First-principles data

In the lab, MoSeS (P3m1) shows a band gap of 1.96 eV (film, 1 layer, 13 K, scanning tunnelling spectroscopy). At the rev-vdW-DF2 level, neutral Sᵢ in MoSeS in No. 164 (36-atom cell) shows a theoretical largest spacing between adjacent energy levels near the Fermi level of 0.391 eV and a theoretical HOMO-LUMO energy gap ΔEHL of 0.391 eV. When CuSbS2 (Pnma) is measured, the band gap is 1.5 eV (direct, p-type). At the PBEsol level, Zn_Cu in chalcostibite CuSbS₂ (25% Zn) shows a theoretical largest spacing between adjacent energy levels near the Fermi level of 0.225 eV and a theoretical HOMO-LUMO energy gap ΔEHL of 0.000 eV. According to LAK, Pb substituting for Bi in ZrCoBi in F-43m (1 in 8) has a theoretical largest spacing between adjacent energy levels near the Fermi level of 1.148 eV and a theoretical HOMO-LUMO energy gap ΔEHL of 0.000 eV. According to LDA, neutral V_In in InGa₂P₃ in No. 4 (24-atom cell) has a theoretical largest spacing between adjacent energy levels near the Fermi level of 0.784 eV and a theoretical HOMO-LUMO energy gap ΔEHL of 0.000 eV. According to HSE06, neutral Cd_Hg in Cd₂HgSe₃ in No. 156 (24-atom cell) has a theoretical largest spacing between adjacent energy levels near the Fermi level of 1.030 eV and a theoretical HOMO-LUMO energy gap ΔEHL of 1.030 eV. At the rSCAN level, neutral V_Ge in GeSi₂N₄ in No. 74 (28-atom cell) shows a theoretical largest spacing between adjacent energy levels near the Fermi level of 0.749 eV and a theoretical HOMO-LUMO energy gap ΔEHL of 0.000 eV. At the TASK level, Cu₂InAlO₄ in No. 187 shows a theoretical largest spacing between adjacent energy levels near the Fermi level of 1.286 eV and a theoretical HOMO-LUMO energy gap ΔEHL of 1.286 eV. According to r2SCAN, Cd2AsP3 in C2 has a theoretical largest spacing between adjacent energy levels near the Fermi level of 0.912 eV and a theoretical HOMO-LUMO energy gap ΔEHL of 0.912 eV.